1. monoclinic In3PAs2 (P2_1, #4), germanium substituting for indium (site 2 of 3), on 1 of 12 sublattice sites: hybrid DFT (HSE06) calculated max. energy gap near EF 0.230 eV, calculated ε(lowest unoccupied) − ε(highest occupied) 0.000 eV [experiment: undoped In3PAs2 (alloy, F-43m): band gap = 0.7 eV (0 K, transmission edge and photoluminescence)]
2. orthorhombic Mg2AlTaN4 (Pmn2_1, #31), carbon substituting for nitrogen (site 3 of 3), on 1 of 16 sublattice sites: hybrid DFT (HSE06) calculated max. energy gap near EF 2.460 eV, calculated ε(lowest unoccupied) − ε(highest occupied) 1.581 eV, net μ_spin per cell 1 μB, largest atomic spin magnetic moment 0.457 μB
3. rhombohedral calcium iodide (R-3m, #166): B1WC calculated max. energy gap near EF 4.548 eV, calculated ε(lowest unoccupied) − ε(highest occupied) 4.548 eV [experiment: CaI2 (P-3m1): band gap = 6.0 eV]
4. GaAl3P2As2 (R3m), neutral P-on-Al antisite (next to 3 As and 1 P), 32-atom cell: hybrid DFT (HSE06) (remark: doubtful) calculated max. energy gap near EF 0.450 eV
5. AgRhF4 (Cmmm): hybrid DFT (HSE06) calculated max. energy gap near EF 2.705 eV, calculated ε(lowest unoccupied) − ε(highest occupied) 2.705 eV
6. hexagonal Rb6HgS4 (P6_3mc, #186), bromine substituting for sulfur (8-fold site), on 1 of 16 sublattice sites: DFT (LDA) calculated max. energy gap near EF 1.400 eV, calculated ε(lowest unoccupied) − ε(highest occupied) 0.000 eV
7. trigonal CsCdTlCl6 (P312, #149), neutral chlorine-site vacancy, 27-atom supercell: DD-r²SCANH (remark: doubtful) calculated max. energy gap near EF 2.723 eV
8. triclinic LaTl5S4 (P-1, #2), neutral sulfur-site vacancy (next to 2 La and 4 Tl), 30-atom supercell: DFT (r2SCAN) calculated max. energy gap near EF 1.015 eV, calculated ε(lowest unoccupied) − ε(highest occupied) 0.035 eV